DFT (PBEsol) gives CuIn (Pm-3m, #221) a density of states within about 0.2 eV of the Fermi level of 0.395 states/eV per atom, a mean Fermi velocity of 10.88 10⁵ m/s and an energy relative to the P4/mmm structure of 9.03 meV/atom.

DFT (PBEsol) gives In6PAs5 (P3m1) a bulk modulus of 57 GPa.

BLYP predicts that a 2D sheet of MoSnS4 has a work function of 5.6 eV.

DFT (PBEsol) predicts that GeAs2S2Te2 (I-4m2, #119) has a density of states within about 0.2 eV of the Fermi level of 0.272 states/eV per atom.

DFT (PBE) gives a 2D sheet of ordered Bi2Te1.5Se1.5 (+1.5% biaxial strain in its plane) an electron affinity of 5.0 eV.

DFT (PBEsol) predicts that Cu2CoAl (P3m1) (on the lattice of Ir2CoAl) has a mean distance to the nearest neighbour of 2.545 Å and a mean distance from the Cu site to its 12 nearest neighbours of 2.667 Å.

DFT (PBE) gives W2CoNi (P4/mmm, #123) (remark: not the ground state) a lowest optical phonon at the zone centre (negative if imaginary) of 99.66 cm⁻¹.

DFT (PBEsol) gives a sheet of GeS (on the lattice of GeSe) a mean distance to the nearest neighbour of 2.364 Å, a height between the outermost atoms of 2.392 Å and a mean distance from the S site to its 3 nearest neighbours of 2.496 Å.

PBE+D3 predicts that Hg3STe2 (P3m1, #156) (+1.5% uniaxial strain along [0001]) has an energy relative to the unstrained cell of 1.109 meV/atom and a uniaxial stress, positive in tension of 0.747 GPa.

CHGNet 0.3.0 (machine-learned potential) predicts that BaCaTi2O6 (P4/mmm) (+0.8% uniaxial strain along [110]) has an energy relative to the unstrained cell of 0.556 meV/atom and a uniaxial stress, positive in tension of 1.759 GPa.

SevenNet-0+D3(BJ) (machine-learned potential) predicts that La4S5O (Cm, #8) (-1.2% biaxial strain in the (001) plane) has an energy relative to the unstrained cell of 1.455 meV/atom and a mean in-plane stress, positive in tension of -0.842 GPa.

DFT (PBE) gives Ti2MnFe (P4/mmm, #123) a density of states within about 0.2 eV of the Fermi level of 0.591 states/eV per atom, a mean Fermi velocity of 4.077 10⁵ m/s, a spin polarisation near the Fermi level of -41.80 % and a largest spin moment on one atom of 0.670 μB.

DFT (PBEsol) predicts that GaScAl2O6 (R3) has a hole mass (harmonic mean over directions) of 1.661 m_e.

rSCAN predicts that BiSb3SeTe5 (Cm, #8) (remark: doubtful: it includes the strain energy of another functional's geometry) has an energy of formation of -0.1 eV/atom.

SevenNet-0 (machine-learned potential) gives ordered InGa0.5Al0.5O3 (R3, #146) a shear modulus (Hill average) of 68.41 GPa, a Young's modulus (Hill average) of 181.7 GPa, an elastic constant C11 of 299.8 GPa, an elastic constant C12 of 157.0 GPa, an elastic constant C13 of 112.4 GPa and an elastic constant C33 of 241.6 GPa.

DFT (PBE) gives chalcopyrite CdSiAs2 a mean electron mass of 0.04 m_e.

DFT (PBEsol) gives PbHgSe2 (P3m1, #156) a density of 7.064 g/cm³, a mean distance to the nearest neighbour of 2.719 Å, a lattice constant a of 4.344 Å, a lattice constant c of 8.136 Å and a mean distance from the Hg site to its 4 nearest neighbours of 2.662 Å.

HSE06 hybrid DFT gives MgSnN2 (R3m, #160) (at 10 GPa) a computed band gap of 0.9 eV. In the lab, MgSnN2 (alloy, Fm-3m) at ambient pressure shows a band gap of 2.3 eV.

MACE-MPA-0 (machine-learned potential) predicts that K4AlTaCl12 (R-3m, #166) (+0.8% biaxial strain in the (10-10) plane) (remark: doubtful: it relaxed to a cell whose proportions differ from the given one's by over 8%) has a volume of 31 Å³/atom.

DFT (PBEsol) gives ordered Cd0.5Zn0.5SnO2 (Pmm2, #25) (remark: doubtful) a hole mass (harmonic mean over directions) of 1.490 m_e.

r2SCAN meta-GGA predicts that In2AlAs3 (P3m1) has an energy of formation of -0.4 eV/atom.

r2SCAN+rVV10 predicts that InAl2BN4 (Cm) (remark: doubtful) has a hole mass (harmonic mean over directions) of 0.833 m_e.

DFT (PBEsol) gives AlH3 (Pnnm) (-3% biaxial strain in the (010) plane) an energy relative to the unstrained cell of 5.220 meV/atom and a mean in-plane stress, positive in tension of -2.999 GPa.

DFT (PBEsol) predicts that fluorite-type NiSi2 (at 4 GPa) has a computed band gap of 0.0 eV.

SevenNet-0 (machine-learned potential) gives CoNi3Ge2Si2 (Pm, #6) a volume of 13 Å³/atom.

DFT (PBE) predicts that FePtPdNi (Cmmm) (+0.75% biaxial strain in the (001) plane) has a lattice constant a of 7.555 Å, a lattice constant b of 10.90 Å, a lattice constant c of 2.684 Å, a density of 12.50 g/cm³, a mean distance to the nearest neighbour of 2.607 Å and a shortest distance from Ni to its first shell of neighbours of 2.562 Å.

PET-OMAD-S (machine-learned potential) gives rock-salt InN a shear modulus (Hill average) of 99.70 GPa, a Young's modulus (Hill average) of 250.7 GPa, an elastic constant C11 of 270.6 GPa, an elastic constant C12 of 122.7 GPa, an elastic constant C44 of 121.8 GPa and a Poisson's ratio (Hill average) of 0.257.

DFT (PBEsol) gives Y6MoO12 (R-3, #148) (remark: doubtful) a mean electron mass of 3.39 m_e.

r2SCAN meta-GGA gives LaY5O9 (Cm, #8) a computed band gap of 4.4 eV.

DFT (PBEsol) gives Cd4S3Se (P3m1) a volume of 26 Å³/atom.

DFT (PBEsol) predicts that Zr2TiN3 (Immm, #71) has an energy of formation of -2.1 eV/atom.

DFT-LDA predicts that ordered Hf0.25Ti0.75Si (Pmn2_1, #31) (-1.5% biaxial strain in the (001) plane, other dimensions held) has an energy relative to the unstrained cell of 8.880 meV/atom and a mean in-plane stress, positive in tension of -6.442 GPa.